compound  space group  case  functional  mean atomic volume [A^3/atom]  measured
Sc6Ga2O  Fm-3m  -  DFT (r2SCAN)  18.6  -
orthorhombic Zr₂TaNbGe₂  No. 71  -3% biaxial strain in the (001) plane  PET-OMat-S (machine-learned potential)  18.0  -
orthorhombic Nb₄Ta₄SiGe₃  No. 38  -  hybrid DFT (HSE06)  17.0  -
hexagonal CaMg₇  No. 187  -  PET-OMAD-S (machine-learned potential)  24.4  -
orthorhombic Mg₂NbN₃  No. 63  -  DFT (PBEsol)  12.2  -
orthorhombic MoNi₅  No. 65  at 8 GPa  EAM (force field)  11.0  -
GeO  Imm2  at 2 GPa  optPBE-vdW  17.9  -
Se2Br  C2/m  -  HSE06+D3(BJ)  26.4  -
trigonal Ge₄S₂Se₅Te  No. 156  -  rVV10  23.6  -
cubic VW  No. 221  1 + 1 superlattice  DFT (PBEsol)  14.2  -
triclinic CuSnF₆  No. 2  -  DFT (PBEsol)  13.6  volume 13.44 Å³/atom (diffraction)
orthorhombic Cs₂MgI₃Cl  No. 71  -  r2SCAN+D4  41.3  -